First-principles data

When MnSe<sub>2</sub>O<sub>6</sub> (P2<sub>1</sub>/c) (under uniaxial strain of -1.5% in the [001] direction) is calculated with r²SCAN, the net spin moment is 0.33 μB per atom.
We ran GGA-PBEsol on Sn3SiC4 (P-43m) (+1% biaxial strain in the (001) plane) and found that its directional harmonic mean hole mass ⟨1/m<sub>h</sub>*⟩⁻¹ is 0.500 mₑ, its strain energy per atom is 2.162 meV atom⁻¹ and its average of the two in-plane principal stresses (tension taken as positive) is 2.462 GPa.
When cubic strontium stannate is calculated with r²SCAN, the unit cell dimension a is 4.067 Å, the theoretical density is 6.278 g/cc, the mean nearest-neighbour distance is 2.202 Å and the minimum nearest-neighbour distance for Sn is 2.033 Å. Measurements on SrSnO3 (orthorhombic, Pnma) find a density of 6.56 g/cm³ (powder, X-ray density).
When ScInN2 (R-3m) (-1.2% uniaxial strain along [1-100]) is calculated with PET-MAD-S 1.6+D3(BJ) (machine-learned potential), the strain energy per atom is 1.846 meV atom⁻¹ and the longitudinal stress in uniaxial tension (+) or compression (−) is -4.203 GPa.
We ran GGA-PBEsol on CoPd (Pm) (shear strain of +2.25% between the [001] and [010] directions) and found that its DOS within ~0.2 eV of E<sub>F</sub> is 1.032 states/eV per atom, its spin polarisation near the Fermi level is -70.93 %, its largest on-site spin moment is 1.914 μ_B, its strain energy per atom is 1.336 meV atom⁻¹ and its shearing stress is 1.495 GPa. In the lab, unstrained Co0.5Pd0.5 (alloy, Fm-3m) shows an ordered moment of 1.97 μB (for Co, magnetic diffuse neutron scattering).
We ran GGA-PBEsol on VNbS<sub>4</sub> (Cmmm) and found that its formation energy from the elements is -0.90 eV/atom.
We ran GGA-PBEsol on SnGe (P2/c) and found that its DOS within ~0.2 eV of E<sub>F</sub> is 0.416 states/eV per atom and its average v<sub>F</sub> is 10.77 10⁵ m/s.
When ZrN (zirconium nitride) (P6<sub>3</sub>/mmc) is calculated with AM05, the atomic volume is 12.2 A^3/atom. Measurements on ZrN (Fm-3m) find a volume of 11.99 Å³/atom (diffraction).
We ran LDA on Al<sub>3</sub>B<sub>5</sub>As<sub>8</sub> (Cm) ((010)-plane biaxial strain: -2%) and found that its calculated E<sub>g</sub> is 0.00 eV.
When TaVW<sub>2</sub> (P2/m) is calculated with PET-OMat-S (machine-learned potential), the atomic volume is 16.0 A^3/atom.
When TiNbRu<sub>2</sub> (P4/mmm) is calculated with MACE-MPA-0 (machine-learned potential), the lowest ω<sub>opt</sub>(Γ) (< 0 if imaginary) is 106.7 cm⁻¹.
When a sheet of HfSnS2Te2 (+3% uniaxial strain in its plane, at right angles to a shortest lattice vector) is calculated with RPBE (remark: doubtful), the E<sub>vac</sub> − E<sub>F</sub> is 5.30 eV.
When cubic CsCdCl3 (Pm-3m) (+3% biaxial strain in the (001) plane) is calculated with PW91, the calculated smallest direct gap is 2.198 eV. Experimentally, unstrained CsCdCl3 (P63/mmc) has an optical gap of 4.75 eV (optical absorption).
When PdCo<sub>7</sub> (Fmmm) is calculated with PET-OMat-S (machine-learned potential), the lowest ω<sub>opt</sub>(Γ) (< 0 if imaginary) is 113.6 cm⁻¹.
When InGaAl2O6 (#8) (biaxially strained by -1% in the (010) plane) is calculated with SevenNet-0 (machine-learned potential) (remark: without LO-TO splitting), the highest phonon wavenumber at q = 0 (without LO–TO splitting) is 780 cm⁻¹.
We ran PET-OMat-S (machine-learned potential) on a 2D sheet of MoSe<sub>2</sub> (molybdenum diselenide) (+2.4% in-plane uniaxial strain perpendicular to the shortest lattice vector, other dimensions fixed) and found that its lowest ω<sub>opt</sub>(Γ) (< 0 if imaginary) is 159.7 cm⁻¹.